DFT results

arsenic(V) fluoride (AsF5) (P6_3/mmc) by optB88-vdW -> electron effective mass m* 0.82 m_e
TiVS2Se2 (P3m1) by PBE -> theoretical band gap 0.00 eV
D022 tantalum trialuminide, -2% [001] uniaxial strain by PBE -> a-axis lattice constant 3.875 Å, unit cell dimension c 8.402 Å, density ρ 6.894 g/cm3, mean nearest-neighbour (NN) spacing 2.740 Å, shortest bond length from Al to its first coordination sphere 2.740 Å, longest center-to-vertex distance in the Al coordination polyhedron 2.858 Å; vs measured: unstrained TaAl3 (I4/mmm): a = 3.841, c = 8.54 Å; unstrained TaAl3 (tetragonal, I4/mmm): density 6.74 g/cm³ (theoretical density)
W3Ru2Si10 (C2/m) by PBEsol -> near-Fermi-level density of states (DOS, window half-width ≈ 0.4 eV) 0.202 states/eV per atom
ordered Sn1.5Ge1.5N4 (Pm), biaxially strained by +2.25% in the (001) plane, cell otherwise fixed by PBEsol -> elastic strain energy 10.04 meV/atom, mean in-plane normal stress in the tension-positive convention 5.456 GPa
TaGe2 (P6222), -3% biaxial strain in the (10-10) plane by PET-MAD-S 1.6 (machine-learned potential) -> volume 15.2 Å3/atom; vs measured: unstrained TaGe2 (P6222): volume 15.79 Å³/atom (diffraction)
cubic perovskite lanthanum aluminum oxide, biaxially strained by +2.4% in the (111) plane, cell otherwise fixed by MACE-MPA-0 (machine-learned potential) -> elastic strain energy 18.75 meV/atom, mean in-plane normal stress in the tension-positive convention 10.71 GPa
HfSn5O6 (P-6) by PBE -> near-Fermi-level density of states (DOS, window half-width ≈ 0.4 eV) 0.175 states/eV per atom
Al3As2Sb (Imm2), +1% isotropic strain within the (001) plane by r²SCAN+D3(BJ) -> elastic strain energy 1.528 meV/atom, mean in-plane normal stress in the tension-positive convention 1.030 GPa
Mg10GeBi (C2) by MACE-MPA-0 (machine-learned potential) -> volume 22.9 Å3/atom
NbWGe2Si2 (Cm), -1% isotropic strain within the (001) plane by PBE+SOC -> theoretical band gap 0.00 eV
Sn2AlTaO6 (P4/mmm) by PBEsol -> volume 12.0 Å3/atom
Ta2WTiO8 (Pm) by PBE -> volume 11.6 Å3/atom
CdZn3O4 (Pm), +2% uniaxial strain along [010] by PBEsol -> a-axis lattice constant 5.338 Å, length of lattice vector b 3.366 Å, unit cell dimension c 5.751 Å, density ρ 5.987 g/cm3, mean nearest-neighbour (NN) spacing 1.994 Å, shortest bond length from Cd to its first coordination sphere 2.153 Å
marcasite-type cobalt diantimonide by LDA -> E_f -0.25 eV/atom; vs measured: CoSb2 (P21/c): formation enthalpy -54 kJ/mol (298 K)
gallium mononitride (GaN) (P6_3/mmc), at p = 10 GPa by PBEsol (remark: without LO-TO splitting) -> ω_max(Γ) 679 cm-1; vs measured: GaN (F-43m) at ambient pressure: highest zone-centre phonon 552 cm⁻¹
Bi4S3Te3 (R3m) by PBE+D3(BJ) (remark: doubtful: the gap is so narrow that the bands may be inverted) -> hole conductivity effective mass (directional harmonic mean) 0.445 m_e
Ge4Si3 (R3m), -1.2% isotropic strain within the (0001) plane by PBE -> volume 21.9 Å3/atom
ordered Sr0.5Ca0.5RuO3 (I-42m) by PBEsol -> a-axis lattice constant 5.420 Å, unit cell dimension c 7.877 Å, density ρ 6.113 g/cm3, mean nearest-neighbour (NN) spacing 2.067 Å, shortest bond length from O to its first coordination sphere 1.969 Å, longest center-to-vertex distance in the O coordination polyhedron 1.973 Å
LuNi4As2 (P4_2/mnm) by PBE -> volume 13.8 Å3/atom
silver chromium dioxide (AgCrO2) (C2/m), +1.5% isotropic strain within the (010) plane by PBEsol -> net spin moment 0.00 μB per atom
ordered LiTa0.5Nb0.5O3 (C2/c) by PW91 (remark: doubtful: it includes the strain energy of another functional's geometry) -> E_f -2.70 eV/atom
matlockite-type BaFCl (P4/nmm), on the lattice of BaFBr by PBEsol+D3(BJ) -> theoretical minimum direct energy gap 5.308 eV
magnesium cobaltite (MgCo2O4) (Pmmn), -2.4% isotropic strain within the (100) plane by r²SCAN+rVV10 -> volume 9.1 Å3/atom
Sr2NbSnO6 (P4/mmm) by PBE -> near-Fermi-level density of states (DOS, window half-width ≈ 0.2 eV) 0.272 states/eV per atom
metallic rhodium (Rh) by PBE -> near-Fermi-level density of states (DOS, window half-width ≈ 0.2 eV) 1.363 states/eV per atom, mean carrier speed at the Fermi energy 5.881 10⁵ m/s, arithmetic mean of the Voigt and Reuss shear moduli 152.4 GPa, Young's modulus E in the Hill approximation 381.9 GPa, single-crystal elastic constant C11 411.2 GPa, single-crystal elastic constant C12 181.3 GPa; vs measured: shear modulus 149 GPa, Young's modulus 379 GPa (fcc, 293 K), C11 413 GPa (single crystal), C12 194 GPa (single crystal)
K5AgTe3 (P-62m) by SevenNet-l3i5 (machine-learned potential) -> lowest optical phonon frequency at Γ (imaginary shown as negative) 32.63 cm-1
Fe4CoNi5 (P4/mmm) by PBEsol -> density ρ 8.965 g/cm3, mean nearest-neighbour (NN) spacing 2.451 Å, a-axis lattice constant 2.451 Å, unit cell dimension c 17.76 Å, mean Ni-site bond distance (CN = 12) 2.471 Å
ordered ZnS0.2Te0.8 (R3m) by PBEsol0 -> theoretical band gap 2.07 eV
defect chalcopyrite cadmium selenogallate (I-4), +1% isotropic strain within the (110) plane by PBEsol -> theoretical band gap 1.29 eV; vs measured: unstrained CdGa2Se4 (defect chalcopyrite, I-4): band gap 2.32 eV (direct, unpolarized optical absorption)
Al8As7Bi (Pmm2) by PBEsol -> Θ_D (elastic) 343.1 K
CSi3 (P3m1) by SCAN (remark: doubtful: it includes the strain energy of another functional's geometry) -> E_f 0.30 eV/atom